formula; space group; case; method; remark; result; measured
tetragonal NiRuSi₄; P4/mmm, no. 123; -; GGA-PBEsol; -; ΔHf -0.43 eV/atom; -
MoW₂S₅Se; -; 2D form; GGA-PBE; -; calculated band-gap energy 1.68 eV; -
hexagonal SnC (tin carbide); P6₃mc, no. 186; ε_[1-100] = -2.4%, uniaxial; HSE06@PBE; -; calculated minimum direct band gap 1.632 eV; -
orthorhombic Al₃YN₄; Cmmm, no. 65; -; MACE-MPA-0 (machine-learned potential); -; cell volume per atom 10.1 Å3/atom; -
trigonal Cd₃MgSe₂Te₂; P3m1, no. 156; -; GGA-PBE; -; ΔHf -0.66 eV/atom; -
Na2MgGeO4; C2/m; -3% biaxial strain in the (001) plane; PET-OMAD-S (machine-learned potential); -; "strain energy 15.88 meV per atom; average of the two in-plane principal stresses (tension taken as positive) -8.733 GPa"; -
orthorhombic ordered NbAs₀.₅P₀.₅; Imm2, no. 44; ε_[001] = +1%, uniaxial; GGA-PBE; -; "lattice parameter a 3.393 Å; b 10.24 Å; c-axis length 11.71 Å; D_calc 7.145 g/cm3; mean nearest-neighbour distance 2.577 Å; minimum distance from As to its nearest neighbors 2.580 Å"; -
trigonal Al₃SbAs₂; P3m1, no. 156; -4.5% biaxial strain parallel to (0001), zero out-of-plane strain; GGA-PBE; -; lowest zone-centre optic mode frequency (negative when imaginary) 45.64 cm^-1; -
tetragonal InSc₂N₃; P4/mmm, no. 123; -; GGA-PBEsol; without LO-TO splitting; maximum zone-center phonon frequency (no LO-TO splitting) 622 cm^-1; -
rhombohedral LaScO₃ (lanthanum scandate); R-3c, no. 167; fixed LaLuO₃ cell; PW91; doubtful; electron band mass 1.28 mₑ; -
AgIn4AuSn4; C2; +1.6% biaxial strain in the (010) plane; GGA-PBE; doubtful; N(E) within ~0.2 eV of EF 0.502 states/eV per atom; -
pyrochlore La2Hf2O7; Fd-3m; -; DFT-LDA; doubtful; reciprocal of the direction-averaged inverse hole effective mass 0.736 mₑ; -
rhombohedral BiSb₃Si₄O₁₄; R-3m, no. 166; -; MACE-MPA-0+D3(BJ) (machine-learned potential); -; ΔHf -2.09 eV/atom; -
tetragonal Ni₂Au; I4/mmm, no. 139; -; GGA-PBE; -; "N(E) within ~0.2 eV of EF 1.220 states/eV per atom; mean Fermi speed 2.597 10⁵ m/s; spin polarization near the Fermi level -67.07 %; maximum local spin moment 0.521 Bohr magnetons"; -
trigonal TaSn₄Ge₃; P3m1, no. 156; -; AM05; -; calculated band-gap energy 0.00 eV; -
monoclinic ordered Hf₀.₅Zr₀.₅Br₄; P2, no. 3; fixed HfZrCl₈ cell; DFT-LDA; -; calculated band-gap energy 2.27 eV; -
orthorhombic InS (indium monosulfide); Pnnm, no. 58; relaxed from P21/c; GGA-PBEsol; -; cell volume per atom 22.9 Å3/atom; volume = 23.29 Å³/atom (diffraction)
trigonal ordered SbTe₀.₅Se₀.₅; P3m1, no. 156; -; PBE+D3(BJ); -; "lattice parameter a 4.193 Å; c-axis length 22.71 Å; D_calc 6.485 g/cm3; mean nearest-neighbour distance 2.936 Å; minimum distance from Sb to its nearest neighbors 2.839 Å; longest center-to-vertex distance in the Sb coordination polyhedron 3.295 Å"; -
trigonal ZrHf₂Se₆; P-3m1, no. 164; +0.8% (0001) biaxial strain; HSE06@PBE; -; calculated band-gap energy 1.00 eV; -
SnGe3; Cmcm; -; DFT-LDA; -; cell volume per atom 25.4 Å3/atom; -
cubic Hf₂BiLiO₆; Fm-3m, no. 225; -; r²SCAN; doubtful; electron band mass 0.27 mₑ; -
orthorhombic ordered Ta₀.₅Nb₀.₅N; Imm2, no. 44; ε_[001] = +3%, uniaxial; GGA-PBE; -; cell volume per atom 11.1 Å3/atom; -
anti-La2O3-type Mg₃Sb₂; -; -2.25% biaxial strain parallel to (0001), zero out-of-plane strain; GLLB-SC; -; calculated minimum direct band gap 2.199 eV; -
orthorhombic Co₁₁Rh; Pmm2, no. 25; at a pressure of 10 GPa; GGA-PBEsol; -; "N(E) within ~0.4 eV of EF 1.088 states/eV per atom; spin polarization near the Fermi level -23.80 %; maximum local spin moment 1.615 Bohr magnetons"; -
rhombohedral AlGaO₃; R3, no. 146; -; GGA-PBE; doubtful: it includes the strain energy of another functional's geometry; total energy with respect to the R32 configuration with 71% unlike-atom pairs -5.444 meV per atom; -
cubic AgKGeF₆; F-43m, no. 216; -; PET-MAD-S 1.6 (machine-learned potential); -; ΔHf -2.50 eV/atom; -
awaruite (FeNi₃); -; -; EAM (force field); without LO-TO splitting; maximum zone-center phonon frequency (no LO-TO splitting) 436 cm^-1; -
cubic PbCl₂ (lead(II) chloride); Fm-3m, no. 225; ε_[110] = -3%, uniaxial; r²SCAN; -; calculated minimum direct band gap 4.434 eV; PbCl2 (Pnma): band gap = 4.86 eV (probably a direct gap, at an unstated temperature, from optical spectra, on microcrystals embedded in NaCl)
NaLuS2; R-3m; -; r²SCAN; -; electron band mass 0.51 mₑ; -
trigonal Al₂B₂N₃Sb; P3m1, no. 156; at a pressure of 20 GPa; GGA-PBEsol; -; "lattice parameter a 2.993 Å; c-axis length 10.33 Å; D_calc 4.959 g/cm3; mean nearest-neighbour distance 1.693 Å; minimum distance from Al to its nearest neighbors 1.830 Å; longest center-to-vertex distance in the Al coordination polyhedron 1.847 Å"; -
tetragonal La₂Sb; I4/mmm, no. 139; +2% (001) biaxial strain; BLYP; -; calculated band-gap energy 0.00 eV; unstrained La2Sb (I4/mmm): band gap = 0 eV (a metal, no gap)
Ca3VCAs2; P-6m2; -; GGA-PBEsol; -; ΔHf -0.31 eV/atom; -